Computed values

CsAu (Pm-3m, cubic) (at a pressure of 4 GPa) was studied in PBEsol (remark: doubtful), where its orientationally averaged electronic relative permittivity ε_r,∞ equals 8.142 and its orientationally averaged refractive index in the long-wavelength limit equals 2.853.
In the lab, Zn2EuSb2 (P-3m1) shows a saturation moment per atom of 1.44 μB (trigonal CaAl2Si2-type, single crystal, in a saturating field, 2 K, SQUID magnetometry). Within PBEsol, Zn2EuSb2 (P-3m1) is found to have a net spin moment of 1.4 μB/atom.
Sr2Te3 (P-1, triclinic) was studied in AM05, where its mean atomic volume equals 37 Å^3/atom.
Within HSE06, Ag2ZnBr2I2 (P1, triclinic) is found to have a calculated density of 4.793 g/cc, a mean NN distance of 2.586 Å, a unit-cell edge length a of 6.107 Å, a unit-cell edge length b of 6.226 Å, a c-axis lattice parameter of 7.583 Å and a mean distance between the zinc site and the 4 closest atoms of 2.538 Å.
Within PET-MAD-S 1.6 (machine-learned potential), RbTlP (C2/m, monoclinic) is found to have a formation energy of -0.3 eV/atom.
Within WC, PbCoS2 (P4/nmm, tetragonal) is found to have a DOS near E_F (about ±0.2 eV) of 0.762 states/eV per atom, a spin polarization ratio near the Fermi energy of -24.82 % and a maximum atom-resolved spin moment of 0.434 μ_B.
In the lab, Pt (Fm-3m) shows a C44 of 76.5 GPa (single crystal, 300 K), a Poisson's ratio of 0.38 (polycrystal, 295 K), a longitudinal speed of sound of 4.08 km/s (polycrystal), a transverse speed of sound of 1.67 km/s (polycrystal, 293 K) and a Debye temperature of 234 K (0 K). Within PBEsol, Pt is found to have an elastic constant C44 of 78.39 GPa, a ν_H of 0.394, a polycrystalline longitudinal sound velocity of 4.190 km s⁻¹, a speed of sound (shear waves, polycrystal) of 1.752 km s⁻¹ and a Debye characteristic temperature from elastic data of 239.1 K.
Within PBEsol, Mn3Co4Ga (P4/mmm, tetragonal) is found to have a DOS near E_F (about ±0.2 eV) of 0.628 states/eV per atom, a spin polarization ratio near the Fermi energy of 92.92 %, a maximum atom-resolved spin moment of 2.832 μ_B, a MCA energy (positive for easy-axis anisotropy) of -0.007 meV atom⁻¹, a uniaxial magnetocrystalline anisotropy constant K_u (positive for easy axis) of -0.104 MJ/m³ and a M_orb for the most magnetic atomic species of 0.015 μ_B.
Within HSE06, Sc6WO12 (R-3, rhombohedral) ([1-100] axis strained by +2%, remaining dimensions unchanged) is found to have a mean NN distance of 2.006 Å, a d_min(O–first shell) of 1.914 Å and a maximum first-shell O–neighbour separation r_max of 2.258 Å.
Within rVV10, C14H12N2O4 (P-1, triclinic) (remark: doubtful) is found to have an electron effective mass of 3.39 m_e.
InGa2NAsP (Cm, monoclinic) was studied in MACE-MPA-0 (machine-learned potential), where its energy relative to the Pm ordering with 67% unlike pairs equals 3.815 meV atom⁻¹.
Within PBEsol, La2NiSnO6 (P4/mmm, tetragonal) (at a pressure of 3 GPa) is found to have a DOS near E_F (about ±0.2 eV) of 0.157 states/eV per atom, a spin polarization ratio near the Fermi energy of 10.33 % and a maximum atom-resolved spin moment of 0.425 μ_B.